{"compound": "sylvanite (AgAuTe4)", "experimental value": "band gap 0 eV (metallic, no gap)", "method": "rVV10", "calculated VBM–CBM gap [eV]": 0.00}
{"compound": "Fe2Ta", "space_group": "P63/mmc", "method": "LAK", "average volume per atom [Å³/atom]": 14.4}
{"compound": "NaCl-type INa", "experimental value": "bulk modulus 15.95 GPa", "method": "r2SCANh", "K0 [GPa]": 17}
{"compound": "Ge2Na2S6Zn", "space_group": "Cc", "method": "DFT-LDA", "formation energy per atom [eV per atom]": -0.73}
{"compound": "P2Pd3S8", "space_group": "P-3m1", "experimental value": "volume 22.54 Å³/atom (diffraction)", "method": "r²SCAN", "average volume per atom [Å³/atom]": 24.4}
{"compound": "calomel (ClHg)", "method": "HSEsol", "remark": "the highest of several in any direction", "LO phonon frequency at Γ [cm^-1]": 297}
{"compound": "alpha-NiS", "space_group": "P63/mmc", "experimental value": "band gap 0.15 eV (hexagonal NiAs-type, low-temperature phase, single crystal, optical reflectivity)", "method": "PBE0", "calculated VBM–CBM gap [eV]": 2.88}
{"compound": "N2OSi2", "space_group": "Cmc21", "experimental value": "volume 11.70 Å³/atom (diffraction)", "method": "B3LYP", "average volume per atom [Å³/atom]": 12.1}
{"compound": "O3SrZr", "space_group": "Pnma", "experimental value": "a = 5.796, b = 5.817, c = 8.205 Å (orthorhombic perovskite, 295 K, Pbnm setting, powder XRD, on the paper's own axes)", "method": "B3LYP", "lattice constant a [Å]": 5.879, "length of lattice vector b [Å]": 8.259, "cell length c [Å]": 5.823}
{"compound": "CRe2", "space_group": "P63/mmc", "experimental value": "bulk modulus 375 GPa (single crystal, single-crystal XRD under compression)", "method": "PET-OMAD, Reuss's bound at 300 K, on a structure that the potential relaxed and DFT didn't", "K0 [GPa]": 395}
{"compound": "antifluorite Na2Se", "experimental value": "volume 26.31 Å³/atom (diffraction)", "method": "PBE0", "average volume per atom [Å³/atom]": 26.1}
{"compound": "cubic Laves phase Al2Lu", "method": "SCAN", "formation energy per atom [eV per atom]": -0.51}